{"formula": "ordered Mg0.25Zn0.75O", "sg": "Amm2", "xc": "PBE0@PBE", "computed band gap Eg [eV]": 3.9, "measured": "Mg0.25Zn0.75O (alloy, P63mc): band gap = 3.83 eV (film, optical absorption)"}
{"formula": "ordered LaCl1.5I1.5", "sg": "Amm2", "case": "+1.5% axial strain in the [100] direction", "xc": "HSEsol", "computed band gap Eg [eV]": 2.7}
{"formula": "W2HfN3", "sg": "P2/m", "xc": "SCAN", "computed band gap Eg [eV]": 0.0}
{"formula": "Ga2O3", "sg": "Ia-3", "xc": "LDA", "computed band gap Eg [eV]": 2.4, "measured": "Ga2O3 (β, C2/m): band gap = 4.8 eV (298 K)"}